Simulation summary

crystal; space group; case; method; remark; result; measured
Ga2Zr2Sc; P4/mbm; -; r2SCAN; -; "shear modulus 68 GPa; Young's modulus 168 GPa"; -
AuSb; Pmma; -; r2SCAN+rVV10; -; "density 11.88 g/cm³; energy above competing phases 91 meV/atom; cohesive energy 3.21 eV/atom; states at Fermi level 0.47 per eV per atom"; -
Zr5BN4(001) surface; I4/m; -; r2SCAN; on (001), O next to Zr, H to B and Zr; "barrier to splitting adsorbed H2O in r2SCAN 0.25 eV; energy of H2O's fragments side by side in r2SCAN -1.68 eV; transition-state energy for splitting H2O in r2SCAN -0.507 eV"; -
SnHgAs2(001) surface; I-42d; -; r2SCAN+rVV10; -; surface energy 0.65 J/m²; -
NiLaN3; C2/m; -; r2SCAN; -; volume 16.0 Å³ per atom; -
Al2Ag3Ba; Cmcm; -; r2SCAN; -; "shear modulus 27 GPa; Young's modulus 71 GPa"; -
SnAg2TeS2; Cmc21; neutral silver monovacancy; r2SCAN+rVV10; -; change of the net moment by a vacancy 0.00 μB; -
RbB3O5; P212121; -; r2SCAN; -; net moment 0.00 μB per atom; -
Ga7La24SbO48; Cm; -; PBEsol; -; energy of formation -3.10 eV per atom; -
ordered BiTe0.5S2.5(130) surface; Cmcm; -; r2SCAN+rVV10; perhaps lowered by a distortion; surface energy 0.22 J/m²; -
Sn7BiO16; Immm; -; r2SCANh; -; energy of formation -1.72 eV per atom; -
Zn2MgO3; Cmc21; -; G0W0 with spin-orbit coupling; -; theoretical band gap 4.13 eV; Zn2MgO3 (alloy, P63mc): band gap 3.99 eV (film, optical transmission)